Computed values

With MACE-MPA-0 (machine-learned potential), we obtain for tetragonal Bi (P4/nmm) (at 1.5 GPa) a volume per atom of 33.5 Å³ per atom. Experimentally, Bi (R-3m) at ambient pressure has a volume of 35.38 Å³/atom (diffraction).